{"compound": "ZnBr2", "space_group": "I41/acd", "experiment": "volume = 29.42 Å³/atom (diffraction)", "method": "DFT-PBE", "remark": "it relaxed far from the starting structure", "volume [Å³ per atom]": 36.8}